DFT results

crystal  space group  functional  result  experimental value
Na2InNpCl8  P-1  r²SCAN+rVV10 shifted to the HSE06 gap  refractive index n (λ → ∞) 1.74; electronic contribution to the dielectric constant 3.04; RI at 589 nm 1.79; birefringence in the long-wavelength limit 0.083; 589 nm birefringence 0.119; direct optical absorption onset E$_{onset}$ at 1 μm⁻¹ 2.74 eV  -
Ti$_{5}$CoZn$_{4}$  #123  r2SCAN  nearest-neighbour bond length d(Ti–Co) 2.57 Å; nearest-neighbour bond length d(Ti–Zn) 2.72 Å  -
LaCoAg  C2/m  r2SCAN  La 5d projected DOS at the Fermi level (states/eV per La atom) 0.66; La 4f projected DOS at the Fermi level (states/eV per La atom) 0.061; Co 3d projected DOS at the Fermi level (states/eV per Co atom) 0.52; Ag 4d projected DOS at the Fermi level (states/eV per Ag atom) 0.044  -
SrCaV(PO$_{4}$)$_{2}$  #2  r²SCAN+U  ratio of bulk modulus to shear modulus 1.99; longitudinal sound velocity v$_{L}$ 6.06 km s⁻¹; sound velocity v$_{T}$ (shear mode) 3.32 km s⁻¹; average elastic wave velocity v$_{m}$ 3.71 km s⁻¹; T$_{Debye}$ 473 K; lower limit of lattice thermal conductivity 1.3 W m⁻¹ K⁻¹  -
RhPd$_{15}$Bi$_{4}$  #123  r2SCAN  smallest palladium–palladium separation d$_{min}$ 2.75 Å; nearest-neighbour bond length d(Rh–Pd) 2.75 Å; nearest-neighbour bond length d(Pd–Bi) 2.82 Å  -
PtP2O6F2  P-3  r²SCAN+rVV10  EFG V$_{zz}$ (P) 4.15 ×10²¹ V/m²; (V$_{xx}$ − V$_{yy}$)/V$_{zz}$ at the P site 0.00; EFG V$_{zz}$ (O) 13.4 ×10²¹ V/m²; (V$_{xx}$ − V$_{yy}$)/V$_{zz}$ at the O site 0.57; absolute value of the nuclear quadrupole coupling constant of oxygen 8.32 MHz; frequency of the uppermost O NQR line 2.36 MHz  -
NiCu$_{2}$Zn  #12  r2SCAN  average volume per atom 11.6 Å^3/atom  NiCu2Zn (P4/mmm): volume = 12.01 Å³/atom (diffraction)
Cu$_{2}$TiS$_{3}$  #9  r2SCAN  m$_{e}$* (DOS) 2.4 mₑ; effective DOS N$_{c}$ (T = 300 K) 9.5e+19 cm^-3; CB1–CB2 separation 0.31 eV; effective hole mass 1.3 mₑ; hole DOS effective mass 2.1 mₑ; N$_{v}$ at room temperature 7.4e+19 cm^-3  -